DFT results

formula	space group	case	functional	remark	ionization energy [eV]	observed
triclinic CsCa2Cl5 (0 0 1)	P-1, triclinic	-	r²SCAN+rVV10	-	6.16	-
orthorhombic CaTbAlTe4 (1 0 0)	Pnma, orthorhombic	-	r²SCAN+rVV10	4f levels left out	5.70	-
rhombohedral KGdO2 (10-14)	R-3m, rhombohedral	-	r2SCAN	-	3.87	-
Zn3Se2S	Cmc21	(100) surface	r²SCAN+rVV10	-	6.19	-
orthorhombic AcSBr (1 0 0)	Pnma, orthorhombic	-	r²SCAN+rVV10	-	6.18	-
triclinic CuAlMo2O8 (0 1 1)	P-1, triclinic	-	r2SCAN	-	6.82	-
La2Ti3O7Se2	Cmc21	(100) surface	r2SCAN	-	6.34	-
monoclinic Ba2TaN3 (0 1 0)	C2/c, monoclinic	-	r2SCAN	-	2.21	-
LiSrOF	Pnma	(101) surface	r2SCAN	-	4.42	-
LiPN2	I-42d	(110) surface	r²SCAN+rVV10	-	6.34	-
rhombohedral NaTaO3 (01-12)	R-3c, rhombohedral	-	r2SCAN	-	5.60	-
orthorhombic Li2SrBr4 (0 1 0)	Cmc2_1, orthorhombic	-	r2SCAN	-	7.41	-
tetragonal NbOBr3 (1 1 0)	P-42_1m, tetragonal	-	r²SCAN+rVV10	-	7.32	-
monoclinic Ca2HfSiO6 (1 1 2)	P2_1/c, monoclinic	-	r2SCAN	-	6.27	-
monoclinic Tl2WO6 (0 1 3)	P2/c, monoclinic	-	r2SCAN	-	7.21	-
orthorhombic LaLuO3 (0 1 0)	Pnma, orthorhombic	-	r2SCAN	-	5.46	-
trigonal CuZn2ScO4 (10-10)	P-3m1, trigonal	-	r2SCAN	-	4.49	-
GeSe	R-3m	(0001) surface	r²SCAN+D4	-	4.58	GeSe (orthorhombic layered, Pnma): ionisation energy = 5.48 eV (XPS)
orthorhombic Si2BC2P (3 1 0)	Cmc2_1, orthorhombic	-	r²SCAN+rVV10	-	5.27	-
rhombohedral PtSnI6 (11-20)	R-3, rhombohedral	-	r²SCAN+rVV10	-	5.96	-
famatinite In0.25Ga0.75As (1 0 2)	-	-	r²SCAN+rVV10	-	5.16	-
YAuS2	R-3m	(01-12) surface	r²SCAN+rVV10	-	5.89	-
tetragonal BaLa2Co2ThO8 (1 0 2)	P4/mmm, tetragonal	-	r2SCAN	-	3.75	-
chalcopyrite ZnSiSb2 (1 0 1)	-	-	r2SCAN	-	4.58	-
monoclinic Mg2Cd5Zn2S9 (1 0 -3)	C2, monoclinic	-	r²SCAN+rVV10	-	6.39	-
orthorhombic Ac2PtN3 (1 1 2)	Immm, orthorhombic	-	r²SCAN+rVV10	-	3.19	-
orthorhombic InSbSe3 (0 0 1)	Pnma, orthorhombic	-	r²SCAN+rVV10	-	5.76	-
CsNdNb2O7	Pmc21	(100) surface	PBEsol	4f levels left out	4.39	-
monoclinic NaScSi2O6 (1 1 0)	C2/c, monoclinic	-	r2SCAN	-	7.20	-
Ga2S3	P321	(0001) surface	r²SCAN+rVV10	-	5.61	-
ilmenite-type ZnGeO3 (0001)	R-3, rhombohedral	-	r2SCAN	-	6.73	-
monoclinic SrZr4N6 (0 0 1)	P2/m, monoclinic	-	r2SCAN	-	1.36	-